{"compound": "CdZrCSe", "space_group": "P3m1", "method": "DFT (PBEsol)", "remark": "doubtful", "mean electron mass [m_e]": 5.84}
{"compound": "Ru₂Ni₂GeSi", "space_group": "P6̄m2", "method": "DFT (PBE)", "energy of formation [eV/atom]": -0.3}
{"compound": "elemental selenium", "space_group": "P3₁21", "method": "HSE06@PBE", "calculated band gap [eV]": 1.0, "measured": "band gap = 1.84 eV (gray, helical chains)"}
{"compound": "Mg₃Cd₅", "space_group": "P3m1", "system": "uniaxial strain ∥ [11̄00]: -3%", "method": "DFT (PBEsol)", "volume [Å³/atom]": 21}
{"compound": "manganous sulfide", "space_group": "Cmc2₁", "method": "DFT (PBEsol)", "volume [Å³/atom]": 19, "measured": "MnS (F-43m): volume = 21.95 Å³/atom (diffraction)"}
{"compound": "TiMoC", "space_group": "P3m1", "method": "DFT (PBEsol)", "energy of formation [eV/atom]": -0.5}
{"compound": "La₂ScFeO₆", "space_group": "P4/mmm", "system": "lattice parameters set to La₂ScAlO₆ values", "method": "DFT (PBEsol)", "mean distance to the nearest neighbour [Å]": 2.075, "mean distance from the Fe site to its 6 nearest neighbours [Å]": 1.922}
{"compound": "K3Ta2NbO9", "space_group": "P-3m1", "method": "SevenNet-l3i5 (machine-learned potential)", "lowest optical phonon at the zone centre (negative if imaginary) [cm⁻¹]": -128.7}
{"compound": "corundum-type dititanium trioxide", "system": "(101̄0) plane strained biaxially by -1%", "method": "MACE-MPA-0 (machine-learned potential)", "energy relative to the unstrained cell [meV/atom]": 1.280, "mean in-plane stress, positive in tension [GPa]": -1.973}
{"compound": "Sr₃Zr₂TiO₉", "space_group": "Cmmm", "system": "strained +0.75% in shear between [010] and [100]", "method": "DFT (PBEsol)", "remark": "doubtful: the cell may not be fully relaxed", "hole mass (harmonic mean over directions) [m_e]": 1.393, "energy relative to the unstrained cell [meV/atom]": 0.217, "shear stress [GPa]": 0.770}
{"compound": "dihydrogen monoxide", "space_group": "C222₁", "method": "r2SCAN+D3(BJ)", "density [g/cm³]": 1.195, "mean distance to the nearest neighbour [Å]": 1.065, "lattice constant a [Å]": 4.329, "lattice constant b [Å]": 7.083, "lattice constant c [Å]": 6.531, "shortest distance from H to another atom [Å]": 0.995, "measured": "a = 4.5, b = 7.8, c = 5.56 Å (diffraction, on the paper's own axes); H2O (ice Ih, P63/mmc): density = 0.92 g/cm³ (273 K)"}
{"compound": "silver aluminium oxide", "space_group": "R3m", "system": "P = 3 GPa", "method": "DFT-LDA", "hole mass (harmonic mean over directions) [m_e]": 1.121}